scandium niobium carbide (Sc4Nb2C5) [P-3m1, #164] | DFT-r2SCAN | volume 13.2 Å³/atom
titanium tantalum sulfide (TiTa3S6) [Pmma, #51] | r2SCAN+rVV10 | volume 17.8 Å³/atom
rubidium lanthanum oxide (Rb3LaO3) [C2/m, #12] | r2SCAN+rVV10 | volume 24.8 Å³/atom
CsLi11Ta2Sb2S16 [P-1, #2] | r2SCAN+rVV10 | volume 23.4 Å³/atom
CuAsTe [Pbcn, #60] | DFT-r2SCAN | volume 24.7 Å³/atom
V3Ni9Cu3Zn [P21/m] | DFT-r2SCAN | volume 11.1 Å³/atom
gallium aluminum sulfide (GaAlS3) [P3c1, #158] | r2SCAN+rVV10 | volume 20.2 Å³/atom
KHf8C2N8 [Pm], no spin | DFT-r2SCAN | volume 14.1 Å³/atom
tritin tetroxide [P21/c, #14] | DFT-r2SCAN | volume 16.4 Å³/atom
zirconium zinc antimonide (Zr5ZnSb2) [Cmcm, #63] | r2SCAN+rVV10 | volume 21.6 Å³/atom
Ti3C2N [Immm, #71] | DFT-r2SCAN | volume 9.9 Å³/atom
Cu3AsS4 [I-42m, #121] | DFT-HSE06 | volume 18.5 Å³/atom [experiment: Cu3AsS4 (Pmn21): volume = 18.27 Å³/atom (diffraction)]